Simulation summary

PBEsol predicts that Sc2ZnGeN4 (space group I-4) (remark: without LO-TO splitting) has a top optical phonon of 685 cm⁻¹.

HSE06 gives 4H-Ag (biaxially strained by -2% in the (0001) plane) (remark: without LO-TO splitting) a top optical phonon of 151 cm⁻¹.

PBEsol gives MgSeO4 (space group I-4) (+1.5% biaxial strain in the (001) plane, other dimensions held) (remark: without LO-TO splitting) a top optical phonon of 888 cm⁻¹.

PBEsol gives PbV3 (space group No. 63) (remark: without LO-TO splitting) a top optical phonon of 286 cm⁻¹.

PET-OMat-S (machine-learned potential) predicts that Ru2TbB2 (space group No. 139) (-1% uniaxial strain parallel to [110]) (remark: without LO-TO splitting) has a top optical phonon of 576 cm⁻¹.

PBEsol predicts that Ga2AuLa (space group No. 166) (biaxially strained by +3% in the (0001) plane) (remark: without LO-TO splitting) has a top optical phonon of 160 cm⁻¹.

Stillinger-Weber (force field) predicts that zinc-blende HgTe (+1% uniaxial strain parallel to [111]) (remark: without LO-TO splitting) has a top optical phonon of 171 cm⁻¹. Experiment gives HgTe (zinc blende, F-43m) a highest zone-centre phonon of 116 cm⁻¹ (film, 1.5 K, resonant Raman scattering).

HSE06 predicts that SnKH (space group No. 11) (remark: without LO-TO splitting) has a top optical phonon of 1517 cm⁻¹.

PBEsol predicts that Nb3Zn2In (space group P4/mmm) (on the lattice of Hf3Zn2In) (remark: without LO-TO splitting) has a top optical phonon of 205 cm⁻¹.

PBEsol predicts that Ti8Fe3Ni (space group P422) (on the lattice of Zr8Fe3Ni) (remark: without LO-TO splitting) has a top optical phonon of 249 cm⁻¹.

PBEsol predicts that AlInAu2S2Se2 (space group No. 5) ((010) in-plane biaxial strain of -3%, no out-of-plane cell relaxation) (remark: without LO-TO splitting) has a top optical phonon of 471 cm⁻¹.

PBEsol predicts that LaSi2NbO8 (space group I-4m2) (remark: without LO-TO splitting) has a top optical phonon of 1026 cm⁻¹.

PET-MAD-S 1.6 (machine-learned potential) predicts that Al3AsSb2 (space group No. 44) (remark: without LO-TO splitting) has a top optical phonon of 336 cm⁻¹.

HSE03 predicts that NbVAu2 (space group P4/mmm) (+0.75% biaxial strain in the (110) plane) (remark: without LO-TO splitting) has a top optical phonon of 199 cm⁻¹.

PBEsol predicts that Ti2V3C4 (space group C2/m) (at 12 GPa) (remark: without LO-TO splitting) has a top optical phonon of 786 cm⁻¹.

r²SCAN predicts that GaN (space group No. 160) (biaxially strained by -1.6% in the (0001) plane) (remark: without LO-TO splitting) has a top optical phonon of 738 cm⁻¹. When unstrained GaN (F-43m) is measured, the highest zone-centre phonon is 552 cm⁻¹.

PET-OMat-S (machine-learned potential) predicts that LaGe5 (space group Immm) (+2.25% biaxial strain in the (100) plane) (remark: without LO-TO splitting) has a top optical phonon of 199 cm⁻¹.

PBEsol predicts that Al4N2PAs (space group R3m) (remark: without LO-TO splitting) has a top optical phonon of 688 cm⁻¹.

PBEsol predicts that Mg2Cd2S3Se (space group No. 25) (at 2 GPa) (remark: without LO-TO splitting) has a top optical phonon of 376 cm⁻¹.

LDA gives Hg3CdSTe3 (space group No. 160) (remark: without LO-TO splitting) a top optical phonon of 247 cm⁻¹.

PBEsol gives SnZr3 (space group No. 194) (remark: without LO-TO splitting) a top optical phonon of 201 cm⁻¹.

PET-MAD-S 1.6 (machine-learned potential) predicts that Ga7P5Sb2 (space group No. 160) (cell parameters taken from In7P5Sb2) (remark: without LO-TO splitting) has a top optical phonon of 302 cm⁻¹.

MACE-MPA-0 (machine-learned potential) gives Sn2Pd2Ba (space group No. 12) (+1.6% uniaxial strain parallel to [100]) (remark: without LO-TO splitting) a top optical phonon of 163 cm⁻¹.

HSE06 gives K2MgH4 (space group I4/mmm) (remark: without LO-TO splitting) a top optical phonon of 1174 cm⁻¹.